Computed values

Crystal, Symmetry, System, Method, Result, experiment
MnP-type platinum monosilicide, -, -, DFT (PBEsol), density 12.44 g/cc; avg. NN distance rNN 2.422 Å; cell parameter a 5.573 Å; unit-cell parameter b 3.608 Å; c-axis length 5.925 Å; d_min(Pt–any atom) 2.422 Å, "density 12.4 g/cm³ (300 K), a = 5.93 Å (oP8, on the paper's own axes)"
AuAsZr₂O₆, P4/mmm, -, DFT (PBEsol), density 6.961 g/cc; avg. NN distance rNN 2.175 Å; cell parameter a 3.973 Å; c-axis length 8.319 Å; mean distance between the arsenic site and the 12 closest atoms 2.632 Å, -
In2TeS, Pmn21, -, DFT (PBE), cell parameter a 4.251 Å; unit-cell parameter b 5.269 Å; c-axis length 11.10 Å; density 5.198 g/cc; avg. NN distance rNN 2.646 Å, -
MgZn2O3, Imm2, +1.8% shear strain between [001] and [100], HSE06@PBE, calculated E_gap 3.13 eV, "MgZn2O3 (alloy, P63mc): band gap 3.99 eV (film, optical transmission)"